Calculated properties

Crystal, Space group, Case, Functional, Remark, Result, measured
GaAl4P4As, I-4, "Sb substituting for P, 1 in 16", DFT-HSE06, -, calculated largest spacing between adjacent energy levels near the Fermi level 2.082 eV; calculated gap between the highest occupied and lowest unoccupied levels 2.082 eV, -
CsHgAlF6, "P312, No. 149", "H_i⁰ center, 27-atom cell", DFT-HSE06, doubtful, calculated largest spacing between adjacent energy levels near the Fermi level 2.805 eV, -
MgCdHgTe3, P-4m2, "neutral Cd vacancy, 24-atom cell", vdW-DF2, -, calculated largest spacing between adjacent energy levels near the Fermi level 0.723 eV; calculated gap between the highest occupied and lowest unoccupied levels 0.000 eV, -
Cu2HgSnS4, I-42m, "Al substituting for Cu, 10% Al", DFT (LDA), -, calculated largest spacing between adjacent energy levels near the Fermi level 0.241 eV; calculated gap between the highest occupied and lowest unoccupied levels 0.000 eV, "undoped Cu2HgSnS4 (I-42m): band gap 0.83 eV (powder, UV/Vis/NIR diffuse reflectance)"
Sb2Te3, "Fdd2, No. 43", "Sn_Sb center, 1 in 12", DFT-HSE06, -, calculated largest spacing between adjacent energy levels near the Fermi level 0.306 eV; calculated gap between the highest occupied and lowest unoccupied levels 0.000 eV, "undoped Sb2Te3 (phase not stated): band gap 0.3 eV (thermal gap, slowly crystallized samples; zero gap also reported)"
Ag2CdSnS3Se, "Cm, No. 8", "Cl_S center (site 1 of 2), 16.7% Cl", DFT-HSE06, doubtful, calculated largest spacing between adjacent energy levels near the Fermi level 0.361 eV, -
PdZnF6, "R-3, No. 148", -, vdW-DF2, -, calculated largest spacing between adjacent energy levels near the Fermi level 1.492 eV; calculated gap between the highest occupied and lowest unoccupied levels 1.492 eV, -
wurtzite MgTe, "P63mc, No. 186", -, SCAN+rVV10, -, calculated largest spacing between adjacent energy levels near the Fermi level 3.014 eV; calculated gap between the highest occupied and lowest unoccupied levels 3.014 eV, "band gap 3.49 eV (β, wurtzite, direct)"